matlockite-type BiOI
functional: vdW-DF2
cell volume per atom: 28 Å³ per atom
experiment: volume 24.34 Å³/atom (295 K, diffraction)

orthorhombic La3LuSe6 [No. 58]
functional: r2SCAN0
cell volume per atom: 27 Å³ per atom
experiment: volume 26.68 Å³/atom (193 K, diffraction)

β-PbO2 [No. 136]
functional: PBE0
cell volume per atom: 14 Å³ per atom
experiment: volume 13.88 Å³/atom (diffraction)

trigonal Mg3Sb2 [No. 164]
functional: vdW-DF-cx
cell volume per atom: 26 Å³ per atom
experiment: volume 26.18 Å³/atom (diffraction)

rock-salt NiO
functional: BEEF-vdW
cell volume per atom: 9 Å³ per atom
experiment: volume 9.11 Å³/atom (diffraction)

T′-phase Nd2CuO4
functional: r2SCAN+D4
cell volume per atom: 14 Å³ per atom
experiment: volume 13.45 Å³/atom (20 K, diffraction)

gray As [No. 166]
functional: RPBE
remark: it relaxed far from the starting structure
cell volume per atom: 41 Å³ per atom
experiment: volume 21.53 Å³/atom (diffraction)

Cu3Au-type PdAu3
functional: r2SCAN+D3
cell volume per atom: 17 Å³ per atom

cubic Mg2Pb [No. 225]
functional: PBEsol, at 300 K with vibrations, on the crystal relaxed again in that
cell volume per atom: 27 Å³ per atom
experiment: volume 26.62 Å³/atom (diffraction)

Co3Al2Si3O12 [Ia-3d]
functional: PBE+U
cell volume per atom: 10 Å³ per atom
experiment: volume 9.40 Å³/atom (diffraction)

hemimorphite (Zn4Si2O7(OH)2·H2O)
functional: rVV10
cell volume per atom: 12 Å³ per atom
experiment: volume 11.48 Å³/atom (diffraction)

monoclinic MoF5 [No. 12]
functional: DFT-PBEsol
remark: it relaxed far from the starting structure
cell volume per atom: 19 Å³ per atom
experiment: volume 14.65 Å³/atom (diffraction)

chalcopyrite AgGaSe2 [No. 122]
functional: revPBE
cell volume per atom: 27 Å³ per atom
experiment: volume 24.26 Å³/atom (diffraction)

monoclinic K2WO4 [No. 12]
functional: SCAN
cell volume per atom: 18 Å³ per atom
experiment: volume 18.36 Å³/atom (diffraction)

orthorhombic GeS2 [Fdd2]
functional: DFT-HSE06
remark: it relaxed far from the starting structure
cell volume per atom: 29 Å³ per atom
experiment: volume 24.82 Å³/atom (diffraction)

CrF2 [P21/c]
functional: revTPSS
cell volume per atom: 13 Å³ per atom
experiment: volume 12.96 Å³/atom (diffraction)

chalcopyrite CuGaSe2 [I-42d]
functional: DFT-r2SCAN
cell volume per atom: 22 Å³ per atom
experiment: volume 21.76 Å³/atom (293 K, diffraction)

rhombohedral Bi2Te3
functional: revTPSS
cell volume per atom: 35 Å³ per atom
experiment: volume 33.95 Å³/atom (diffraction)

fluorite-type SrCl2
functional: DFT-PBEsol
cell volume per atom: 27 Å³ per atom
experiment: volume 28.23 Å³/atom (diffraction)

CdCl2-type NiCl2 [No. 166]
functional: rVV10
cell volume per atom: 20 Å³ per atom
experiment: volume 20.31 Å³/atom (diffraction)

α-La
functional: r2SCAN+D3
cell volume per atom: 36 Å³ per atom
experiment: volume 37.42 Å³/atom (diffraction)

CoCr2O4 spinel
functional: vdW-DF-cx
cell volume per atom: 10 Å³ per atom
experiment: volume 10.34 Å³/atom (diffraction)

hcp Co
functional: BLYP
cell volume per atom: 11 Å³ per atom
experiment: volume 11.08 Å³/atom (diffraction)

Sc5Si3 [P63/mcm]
functional: DFT-PBE
cell volume per atom: 20 Å³ per atom